Crystal & Symmetry & Case & Method & Remark & Result & expt. \\
\hline
FeRh2Ge & Fm-3m & using the FeCo2Ge cell parameters & r2SCAN meta-GGA & - & net magnetic moment μ 0.89 μ_B/atom & unstrained FeRh2Ge (L21 type, tetragonally distorted, I4/mmm): saturation moment per atom 0.547 μB (77 K, in 3 kOe field, may be unsaturated) \\
Pb2MgSbBi & Cmc21 & on the lattice of Ca2MgSbBi & GGA-PBEsol & - & Hill shear modulus 14.13 GPa; E_VRH 37.80 GPa; isotropic Poisson ratio (VRH) 0.338; speed of sound (longitudinal, polycrystalline) 2.579 km s⁻¹; transverse sound velocity v_t of the polycrystalline aggregate 1.276 km s⁻¹; elastic Debye temperature θ_D 138.1 K & - \\
V2CrIr9 & P4/mmm & - & vdW-DF-cx & - & net magnetic moment μ 0.12 μ_B/atom & - \\
CaGdPTe & R3m & - & HSE06 hybrid DFT & - & cell volume per atom 27.8 Å3/atom & - \\
Ru3Rh3Al2 & Pmmm & - & MACE-MPA-0 (machine-learned potential) & - & cell volume per atom 14.1 Å3/atom & - \\
MgLa2Te4 & R-3m & - & optPBE-vdW & - & elastic stiffness constant C13 12.28 GPa; elastic stiffness constant C33 31.21 GPa; elastic stiffness constant C44 7.33 GPa; isotropic Poisson ratio (VRH) 0.292 & - \\
D019 WCo3 & P63/mmc & biaxial ε_∥ = -0.8%, (10-10) plane & GGA-PBEsol & - & lattice parameter c 4.012 Å; density 13.57 g/cm3; mean nearest-neighbour distance 2.454 Å; d_min(Co–first shell) 2.431 Å; maximum first-shell bond length around cobalt 2.608 Å; strain along the (10-10) plane normal 0.580 % & unstrained WCo3 (P63/mmc): a = 5.12, c = 4.116 Å (quoted from experiment) \\
Ta3NbCo8Ga4 & Pm-3m & ferromagnetic configuration & MS-B86bl & doubtful: it includes the strain energy of another functional's geometry & formation energy -0.45 eV per atom & - \\
MgZnSe2 & R3m & +2.4% biaxial strain in the (10-10) plane, other dimensions held & GW (G0W0 from PBEsol) & - & computed min. direct gap 2.413 eV & - \\
La3RhS2 & I4/mmm & - & HSEsol+SOC & - & cell volume per atom 25.1 Å3/atom & - \\
Hg4BeSe2Te3 & R3m & - & MACE-MPA-0 (machine-learned potential) & - & formation energy -0.15 eV per atom & - \\
Sr2RhH5 & I4mm & - & MACE-MPA-0 (machine-learned potential) & - & elastic stiffness constant C44 24.74 GPa; isotropic Poisson ratio (VRH) 0.249; speed of sound (longitudinal, polycrystalline) 4.399 km s⁻¹; transverse sound velocity v_t of the polycrystalline aggregate 2.544 km s⁻¹; elastic Debye temperature θ_D 348.5 K & - \\
PbCdSn2Se4 & I4/mmm & - & SCAN & doubtful: it includes the strain energy of another functional's geometry & formation energy -0.47 eV per atom & - \\
Ag4CuAl5 & P4/mmm & using the Rh4CuAl5 cell parameters & r2SCAN meta-GGA & - & DOS near E_F (about ±0.2 eV) 0.279 states/eV per atom & - \\
Heusler FeCo2In & - & - & GGA-PBEsol & - & DOS near E_F (about ±0.2 eV) 0.348 states/eV per atom; average electron speed at the Fermi level 5.508 10⁵ m/s; spin polarisation near the Fermi level 22.18 %; Hill shear modulus 69.42 GPa; E_VRH 185.2 GPa; elastic stiffness constant C11 238.2 GPa & - \\
C22H14N2 & P21/c & - & HSE06+D3 & doubtful & harmonic average of the effective mass of holes over crystal directions 2.477 m_e & - \\
Y4N2STe2 & C2/m & under uniaxial strain of +1.6% in the [001] direction & GGA-PBEsol & - & E(ε) − E(0) 0.579 meV atom⁻¹; axial stress under uniaxial loading (tensile positive) 0.584 GPa & - \\
Mn2Ag3Al & P4mm & - & r2SCAN meta-GGA & - & net magnetic moment μ 1.31 μ_B/atom & - \\
AlGaNb2O8 & Cm & - & GGA-PBEsol & doubtful & electron band mass 1.42 m_e & - \\
AgSb2Cl12 & P-1 & - & rVV10 & without LO-TO splitting & highest Γ-point phonon frequency 324 cm-1 & - \\
Na2ScBiSe2S2 & P2/m & +1% biaxial strain in the (001) plane & LAK & - & harmonic average of the effective mass of holes over crystal directions 0.456 m_e; median of the energy distribution of optical transitions 4.850 eV & - \\
MgHgS2 & Cm & +2% biaxial strain parallel to (001), zero out-of-plane strain & r2SCAN meta-GGA & - & computed min. direct gap 1.385 eV & - \\
Mn2C & I4/mcm & - & GGA-PBEsol & - & net magnetic moment μ 0.18 μ_B/atom & - \\
Zr2GeSiO8 & I-4 & - & optB88-vdW & - & computed E_g 4.01 eV & - \\
Mo4WAl & C2/m & biaxial ε_∥ = +1%, (001) plane & EAM (force field) & - & cell volume per atom 16.1 Å3/atom & - \\
alpha-cristobalite germania & - & - & mBJ & - & electron band mass 0.61 m_e & - \\
c-boron nitride & - & biaxial ε_∥ = +2%, (111) plane & GW (G0W0 from PBE) & - & computed min. direct gap 10.58 eV & BN (hexagonal (layered), P63/mmc): smallest direct gap 6.42 eV (film, 300 K, photocurrent excitation spectroscopy) \\
CdTeMoO6 & P-421m & under uniaxial strain of +1% in the [110] direction & rVV10 & - & E(ε) − E(0) 0.480 meV atom⁻¹; axial stress under uniaxial loading (tensile positive) 1.060 GPa & - \\
Sr2CuGe & R3m & - & MACE-MPA-0 (machine-learned potential) & - & Hill shear modulus 12.93 GPa; E_VRH 32.78 GPa; elastic stiffness constant C11 61.02 GPa; elastic stiffness constant C12 12.35 GPa; elastic stiffness constant C13 11.18 GPa; elastic stiffness constant C33 31.07 GPa & - \\
Ba3Bi2S7 & I4/mmm & - & DFT-LDA & - & DOS near E_F (about ±0.4 eV) 0.521 states/eV per atom & - \\
Ca3NdPd4 & P4/mmm & - & MACE-MPA-0 (machine-learned potential) & - & elastic stiffness constant C44 23.46 GPa; isotropic Poisson ratio (VRH) 0.324; speed of sound (longitudinal, polycrystalline) 3.722 km s⁻¹; transverse sound velocity v_t of the polycrystalline aggregate 1.899 km s⁻¹; elastic Debye temperature θ_D 224.3 K & - \\
NbMo6Cr & Cmmm & - & r2SCAN meta-GGA & - & cell volume per atom 15.4 Å3/atom & - \\